Simulation summary

As measured, KZnP (P63/mmc) has a volume of 24.48 Å³/atom (diffraction). When KZnP (space group P-6m2) is calculated with PBEsol, the volume is 23.8 Å³/atom. When trigonal lithium chromium selenide LiCrSe₂ (space group P-3m1) is calculated with r2SCAN0, the theoretical band gap is 2.31 eV. Measurements on AgC2N3 (Pnma) find a volume of 14.53 Å³/atom (diffraction). We ran SevenNet-l3i5 (machine-learned potential) on AgC2N3 (space group Pnma) (remark: doubtful: it relaxed to a cell whose proportions differ from the given one's by over 8%) and found that its volume is 18.1 Å³/atom. We ran optB86b-vdW on IrRu4Ag (space group P3m1) and found that its density of states within about 0.2 eV of the Fermi level is 0.906 states/eV per atom. We ran HSE06 on tetragonal In₂Ga₂AsSb₃ (space group P4mm) (remark: doubtful: it includes the strain energy of another functional's geometry) and found that its energy of formation is 0.06 eV/atom. We ran HSE06 on tetragonal HfZr₂Pt₄Bi₄ intermetallic (space group I-42m) (applied [100]–[001] shear of +3.38%) and found that its theoretical band gap is 0.62 eV. Experimentally, EuHg (Pm-3m) has a volume of 29.21 Å³/atom (diffraction). We ran HSE06 on cubic EuHg intermetallic (space group Pm-3m) and found that its volume is 30.8 Å³/atom. When L12 TiPd3 (space group Pm-3m) (+1.2% biaxial strain in the (111) plane) is calculated with r2SCAN, the energy relative to the unstrained cell is 4.998 meV/atom and the mean in-plane stress, positive in tension is 4.405 GPa. We ran r2SCAN+D3(BJ) on monoclinic ZrPtS₃Se (space group Cm) and found that its mean distance from the Pt site to its 6 nearest neighbours is 2.458 Å. When PbGe8Si3 (space group P3m1) is calculated with GFN1-xTB (tight binding), the lowest optical phonon at the zone centre (negative if imaginary) is 19.17 cm⁻¹. We ran r2SCAN+rVV10 on monoclinic Hf₄Te₅S₃ (space group Cm) and found that its theoretical band gap is 0.00 eV. We ran PET-OMat-S (machine-learned potential) on rhombohedral molybdenum tin germanide Mo₂SnGe (space group R3m) and found that its elastic constant C44 is 81.85 GPa, its Poisson's ratio (Hill average) is 0.347, its longitudinal speed of sound in a polycrystal is 4.929 km/s, its transverse speed of sound in a polycrystal is 2.386 km/s and its elastic Debye temperature is 308.0 K. We ran SevenNet-0 (machine-learned potential) on hexagonal potassium scandium telluride KScTe₂ (space group P6₃/mmc) and found that its elastic constant C44 is 11.20 GPa, its Poisson's ratio (Hill average) is 0.298, its longitudinal speed of sound in a polycrystal is 3.038 km/s, its transverse speed of sound in a polycrystal is 1.630 km/s and its elastic Debye temperature is 168.7 K. When Mn4CoRh7Al4 (space group P-43m) (on the lattice of Mn4CoCu7Al4) is calculated with PBEsol, the net moment is 1.01 μB/atom. We ran HSE06 on orthorhombic strontium calcium magnesium chloride Sr₂CaMgCl₈ (space group Cmmm) and found that its theoretical band gap is 6.19 eV. When C6N6O3 (space group P21) (+1.5% biaxial strain in the (001) plane) is calculated with r2SCAN+D3(BJ) (remark: doubtful: the cell may not be fully relaxed), the strain normal to the (001) plane is -1.079 %.